DFT results

| formula | symmetry | functional | remark | result | measured |
|---|---|---|---|---|---|
| BaCr₂As₂ | #139 | r²SCAN | With all its spins parallel, the crystal lies 134 meV per spin above this order in r2SCAN, which is far more than in the model. So its spins don't follow the model, and none of these values can be relied on | Néel temperature 591 K; mean-field ordering temperature 921 K; Weiss temperature 546 K; magnon bandwidth W 364 meV; maximum magnon velocity 28 km/s; magnon velocity (minimum) 22 km/s | Néel temperature = 580 K (by neutron diffraction, on a powder) |
| ScTi₂Pd₂In₃ | #38 | r²SCAN | - | Néel temperature 117 K | - |
| Sc2Mn2C3 | C2/m | r²SCAN | - | Néel temperature 509 K; mean-field ordering temperature 791 K; Weiss temperature 154 K; magnon bandwidth W 342 meV; maximum magnon velocity 50 km/s; magnon velocity (minimum) 28 km/s | - |
| Nb₃MoMn₂ | #123 | r²SCAN | - | Néel temperature 1160 K; mean-field ordering temperature 1410 K; Weiss temperature 1090 K; magnon bandwidth W 494 meV; maximum magnon velocity 47 km/s | - |